VTaO4 in P21/c, no. 14, (0 1 0) facet, t_film = 4.7 Å | PBEsol+DMFT | highest long-lived on-site d-electron moment in the paramagnetic (PM) phase 1.941 μB | instantaneous d-shell moment (maximum over sites) 2.146 μB
ordered AlP0.25As0.75 in I-42m, no. 121, antimony at the phosphorus position (Sb_P), site fraction 1/5 | DFT-r2SCAN | length of lattice vector a 5.660 angstrom | cell length c 11.32 angstrom | average of the 4 shortest interatomic distances from the doping site 2.605 angstrom | per-atom volume change ΔV/V_0 1.835 %
Pb3Sn2SeTe4 in Imm2, no. 44, (1 0 0) facet, t_film = 8.9 Å | DFT-r2SCAN | electron affinity χ 3.82 eV
Sc2CrH6 in Fm-3m, no. 225, (1 1 1) facet, t_film = 15.0 Å | PET-OMat-S+D3(BJ) (machine-learned potential) | surface energy per unit area 1.37 J/m²
CsRbLi2Br4 in Imm2, no. 44 | PBEsol+D3 | V/N 31.7 Å3/atom
gallium selenide in P-6m2, no. 187, bismuth at the gallium position (Bi_Ga) (site 1 of 2), doped with 6.25% bismuth | RS-DDH | theoretical maximum gap around the Fermi energy 1.378 eV | theoretical gap between the highest occupied and lowest unoccupied levels 1.378 eV [experiment: undoped GaSe (layered bulk, P-6m2): band gap = 2.1 eV (photoluminescence)]
ordered Cd0.75Hg0.25Te in Pmm2, no. 25 | r²SCANh | theoretical maximum gap around the Fermi energy 1.234 eV | theoretical gap between the highest occupied and lowest unoccupied levels 1.234 eV [experiment: Cd0.75Hg0.25Te (alloy, F-43m): optical gap = 1.03 eV (film, electrodeposited, annealed at 300 C, optical absorption)]
SrMoF6 in I4/m, no. 87, (1 1 0) facet, t_film = 13.0 Å | DFT-PBEsol | spin polarisation in the vicinity of the Fermi level 100 % | largest single-site spin moment (m_max) 1.810 μB